pyrochlore lanthanum stannate by r²SCAN+rVV10 → bulk modulus 177 GPa [measured: bulk modulus 188.9 GPa (powder, ultrasonic resonance)]
NaYZn(SO4)3 (R3c) by r2SCAN → bulk modulus 62 GPa
tetragonal U₄Zr₅C₉ (I4/mmm, no. 139) by PBEsol → bulk modulus 223 GPa
rhombohedral Ta₅C₄N (R-3m, no. 166) by r2SCAN → bulk modulus 335 GPa
Cs2SnSeS2 (C2/m) by r²SCAN+rVV10 → bulk modulus 17 GPa
tetragonal Zr₃Te₂ (I4/mmm, no. 139) by r²SCAN+rVV10 → bulk modulus 53 GPa
Nb2Si (P6222) by r2SCAN → bulk modulus 202 GPa
spinel Li₂MgMn₃O₈ by r2SCAN → bulk modulus 135 GPa
orthorhombic Ti₅TaAlSnO (Pmn2₁, no. 31) by PBEsol → bulk modulus 150 GPa
alpha-lanthanum disulfide by r²SCAN+rVV10 → bulk modulus 77 GPa
monoclinic lead pyrotantalate (Pb₂Ta₂O₇) (C2/c, no. 15) by r²SCAN+rVV10 → bulk modulus 97 GPa
tetragonal CoBe₁₂ (I4/mmm, no. 139) by r2SCAN → bulk modulus 132 GPa
cubic Ni₃CuO (Pm-3m, no. 221) by r2SCAN → bulk modulus 176 GPa
cubic Ni₆OsZn (Fm-3m, no. 225) by r2SCAN → bulk modulus 215 GPa
rhombohedral Cr₄C₃N (R3m, no. 160) by r2SCAN → bulk modulus 324 GPa
hexagonal OsIr (P-6m2, no. 187) by r2SCAN → bulk modulus 406 GPa
trigonal La₄IrCu₂Si₃HCl (P3m1, no. 156) by PBEsol → bulk modulus 77 GPa
orthorhombic Li₂Ga₂TiGeO₈ (P222₁, no. 17) by r2SCAN → bulk modulus 145 GPa
orthorhombic Co₃AuGa₂ (Pmma, no. 51) by r2SCAN → bulk modulus 153 GPa
tetragonal Sr₂NiO₄ (I4/mmm, no. 139) by r²SCAN+U → bulk modulus 114 GPa
orthorhombic V₅B₆ (Pmma, no. 51) by r2SCAN → bulk modulus 290 GPa
layered perovskite distrontium ruthenate (I4/mmm, no. 139) by r2SCAN → bulk modulus 147 GPa
tetragonal La₂ZnO₂ (I4/mmm, no. 139) by r2SCAN → bulk modulus 57 GPa
hexagonal Cu₃Tl₂Sn (P6/mmm, no. 191) by r2SCAN → bulk modulus 67 GPa